formula & symmetry & theory & E$_{f}$ [eV/atom] & experimental value \\
\hline
CaTiOF4 & Pc & r2SCAN & -3.85 & - \\
GeBrF & Pnma & r2SCAN+rVV10 & -1.35 & - \\
monoclinic Cr$_{3}$AlSi$_{5}$ & C2 & r2SCAN & -0.23 & - \\
rhombohedral calcium metagermanate & R$\bar{3}$c & r2SCAN & -2.46 & CaGeO3 (P-1): formation enthalpy = -1280 kJ/mol (298 K, thermochemical tables) \\
tetragonal TiNb$_{4}$Cu & P4/nmm & r2SCAN & -0.03 & - \\
trigonal Ge$_{2}$As$_{2}$Te$_{2}$Se$_{3}$ & P$\bar{3}$m1 & vdW-DF-cx & -0.15 & - \\
tetragonal BaLaIn$_{2}$ & P4/mmm & r2SCAN & -0.58 & - \\
NbWHSe4 & P-6m2 & optB86b-vdW & -0.67 & - \\
rhombohedral NaInI$_{2}$ & R$\bar{3}$m & r2SCAN+rVV10 & -0.95 & - \\
tetragonal Li$_{2}$RhPdH & P4/nmm & r2SCAN & -0.24 & - \\
orthorhombic ScNi & Cmcm & r2SCAN & -0.44 & ScNi (Pm-3m): formation enthalpy = -89.3 kJ/mol (give or take 0.024, by direct synthesis calorimetry) \\
monoclinic RbB$_{2}$F$_{7}$ & Cm & r2SCAN+rVV10 & -3.17 & - \\
Pa3Co3Sb4 & I-43d & r2SCAN & -0.67 & - \\
TlAg2InTe4 & I-42m & r2SCAN+rVV10 & -0.21 & - \\
HgCdI4 & P-4m2 & vdW-DF-cx & -0.38 & - \\
rhombohedral BaIn$_{6}$ & R$\bar{3}$m & r2SCAN & -0.34 & - \\